crystal & symmetry & case & theory & result & lab value \\
\hline
WTaS$_4$ & P$\bar{6}$m2, hexagonal & +1.5% biaxial strain in the (0001) plane & PBE+D3(BJ) & lattice constant a 3.276 Å; length of lattice vector c 11.99 Å; volumetric mass density 7.345 g/cm³; mean distance to the closest neighbouring atom 2.447 Å; minimum first-shell distance around Ta 2.461 Å; maximum distance from Ta to its first-shell neighbors 2.461 Å & - \\
NbVS$_4$ & Cmmm, orthorhombic & at 4 GPa & PBEsol & lattice constant a 8.138 Å; cell parameter along the b axis 8.197 Å; length of lattice vector c 3.174 Å; volumetric mass density 4.268 g/cm³; mean distance to the closest neighbouring atom 2.306 Å; minimum first-shell distance around Nb 2.383 Å & - \\
PtMn$_3$ & P$\bar{4}$m2, tetragonal & - & PBEsol & lattice constant a 3.660 Å; length of lattice vector c 3.761 Å; volumetric mass density 11.86 g/cm³; mean distance to the closest neighbouring atom 2.572 Å & - \\
zirconium mononitride (ZrN) & P6$_3$/mmc, hexagonal & +1% uniaxial strain along [0001] & r²SCAN & lattice constant a 3.181 Å; length of lattice vector c 5.543 Å; volumetric mass density 7.194 g/cm³; mean distance to the closest neighbouring atom 2.301 Å; minimum first-shell distance around N 2.301 Å; maximum distance from N to its first-shell neighbors 2.301 Å & unstrained ZrN (rocksalt, Fm-3m): density = 7.3 g/cm³ (X-ray density) \\
Sc12MnCoTe4 & P-62m & at 4 GPa & PBEsol & lattice constant a 7.518 Å; length of lattice vector c 7.351 Å; volumetric mass density 5.370 g/cm³; mean distance to the closest neighbouring atom 2.761 Å; minimum first-shell distance around Co 2.552 Å; maximum distance from Co to its first-shell neighbors 2.552 Å & - \\
SiZrO$_4$ & P$\bar{4}$m2, tetragonal & at 3 GPa & PBEsol & lattice constant a 3.306 Å; length of lattice vector c 5.387 Å; volumetric mass density 5.170 g/cm³; mean distance to the closest neighbouring atom 1.878 Å; average nearest-neighbor distance at the 4-coordinate Si site 1.813 Å & SiZrO4 (phase not stated) at ambient pressure: density = 4.6 g/cm³ (293 K) \\
Ge2SbInTe5 & P3m1 & +2.4% biaxial strain in the (0001) plane & r²SCAN+rVV10 & lattice constant a 4.340 Å; length of lattice vector c 33.08 Å; volumetric mass density 6.277 g/cm³; mean distance to the closest neighbouring atom 2.939 Å; minimum first-shell distance around Sb 2.989 Å; maximum distance from Sb to its first-shell neighbors 3.244 Å & unstrained Ge2SbInTe5 (trigonal, P-3m1): density = 6.4356 g/cm³ (X-ray density from lattice parameters) \\
Sn2Ge3SiN8 & C2 & +3.6% biaxial strain in the (001) plane & PBE & lattice constant a 10.35 Å; cell parameter along the b axis 7.208 Å; length of lattice vector c 7.110 Å; volumetric mass density 5.407 g/cm³; mean distance to the closest neighbouring atom 1.870 Å; minimum first-shell distance around Si 1.792 Å & - \\
ordered Hf$_{0.5}$Zr$_{0.25}$Ti$_{0.25}$O$_2$ & Pmm2, orthorhombic & +1.5% uniaxial strain along [100] & PBE & lattice constant a 4.025 Å; cell parameter along the b axis 3.960 Å; length of lattice vector c 10.33 Å; volumetric mass density 6.293 g/cm³; mean distance to the closest neighbouring atom 2.031 Å; minimum first-shell distance around Hf 2.049 Å & - \\
CoBa$_2$Se$_2$O$_6$Cl$_2$ & Pnnm, orthorhombic & -1.5% uniaxial strain along [010] & PBEsol & lattice constant a 6.814 Å; cell parameter along the b axis 12.31 Å; length of lattice vector c 5.361 Å; volumetric mass density 4.861 g/cm³; mean distance to the closest neighbouring atom 2.016 Å; minimum first-shell distance around Co 2.035 Å & CoBa2Se2O6Cl2 (Pnnm): a = 6.763, b = 12.645, c = 5.387 Å (293 K, diffraction, on the paper's own axes) \\
antifluorite potassium telluride & - & at 3 GPa & r²SCAN & lattice constant a 7.787 Å; volumetric mass density 2.895 g/cm³; mean distance to the closest neighbouring atom 3.372 Å; minimum first-shell distance around K 3.372 Å; maximum distance from K to its first-shell neighbors 3.372 Å; volumetric strain -13.95 % & K2Te (antifluorite, Fm-3m) at ambient pressure: a = 8.152 Å; K2Te (fluorite, Fm-3m) at ambient pressure: density = 2.52 g/cm³ (pycnometric) \\
Ni$_2$Nd$_3$SrO$_8$ & Amm2, orthorhombic & - & PBE+U & lattice constant a 5.397 Å; cell parameter along the b axis 5.371 Å; length of lattice vector c 12.56 Å & - \\
silver lanthanum tungstate (LaAgW$_2$O$_8$) & C2/m, monoclinic & - & PBEsol & lattice constant a 10.30 Å; cell parameter along the b axis 11.13 Å; length of lattice vector c 7.336 Å; volumetric mass density 7.545 g/cm³; mean distance to the closest neighbouring atom 1.925 Å; cell angle beta (conventional cell) 129.0 ° & - \\
cuprous chloride (CuCl) & I4$_1$/amd, tetragonal & - & PBE+D3(BJ) & lattice constant a 6.084 Å; length of lattice vector c 8.758 Å; volumetric mass density 4.056 g/cm³; mean distance to the closest neighbouring atom 2.145 Å; shortest interatomic distance involving Cu 2.145 Å & CuCl (phase not stated): density = 4.14 g/cm³ (cubic crystals) \\
Ga$_4$Pt$_4$YLa & P4mm, tetragonal & -1% biaxial strain in the (001) plane & PBEsol & lattice constant a 4.114 Å; length of lattice vector c 10.83 Å; volumetric mass density 11.66 g/cm³; mean distance to the closest neighbouring atom 2.623 Å; minimum first-shell distance around Ga 2.425 Å; maximum distance from Ga to its first-shell neighbors 2.561 Å & - \\
orthorhombic perovskite calcium ruthenium trioxide & - & +1.6% uniaxial strain along [100] & PBEsol & lattice constant a 5.624 Å; cell parameter along the b axis 7.561 Å; length of lattice vector c 5.230 Å; volumetric mass density 5.648 g/cm³; mean distance to the closest neighbouring atom 2.039 Å; minimum first-shell distance around Ca 2.274 Å & CaRuO3 (Pnma): a = 5.534, b = 7.662, c = 5.356 Å (synchrotron powder X-ray diffraction, on the paper's own axes) \\